r2SCAN meta-GGA run on Nb2CuCS2 (space group P3m1), -1.5% biaxial strain in the (11-20) plane, other dimensions held (remark: without LO-TO splitting) finished: highest zone-center phonon frequency = 644 cm-1
r2SCAN meta-GGA run on Cu2Ge (space group Fm-3m, No. 225) finished: formation energy = 0.2 eV/atom
PET-OMat-S (machine-learned potential) run on TaV2Ge6 (space group C222, No. 21) finished: formation energy = -0.2 eV/atom
rVV10 run on ZnCu3O4 (space group Pmm2, No. 25) (remark: doubtful) finished: lowest optical phonon at the zone centre (negative if imaginary) = 87.19 cm⁻¹
r2SCAN meta-GGA run on Cd4ZnSe2Te3 (space group R3m, No. 160) finished: hole mass (harmonic mean over directions) = 0.269 m_e
HSE06 hybrid DFT run on Ga4Al3PAs6 (space group R3m, No. 160), uniaxially strained by +3% along [0001] finished: calculated band gap = 1.6 eV
HSE06 hybrid DFT run on Na2SnSTe2 (space group P3m1, No. 156) (remark: without LO-TO splitting) finished: highest zone-center phonon frequency = 244 cm-1
r2SCAN meta-GGA run on Cd3HgSb4As4 (space group R3m, No. 160) finished: bulk modulus = 32 GPa
WC run on CoPt3 (space group Pm-3m, No. 221) finished: net magnetic moment = 0.7 μB/atom; vs measured: saturation moment per atom 0.7 μB
mBEEF run on LaSc2NO2 (space group P-3m1, No. 164) finished: density of states within about 0.2 eV of the Fermi level = 0.177 states/eV per atom
B1WC run on davemaoite (monocalcium silicate) (space group Pm-3m, No. 221), biaxially strained by +1.5% in the (110) plane (remark: without LO-TO splitting) finished: highest zone-center phonon frequency = 746 cm-1
r2SCAN+rVV10 run on CsHSe (space group Pm, No. 6) finished: mean electron effective mass = 0.42 m_e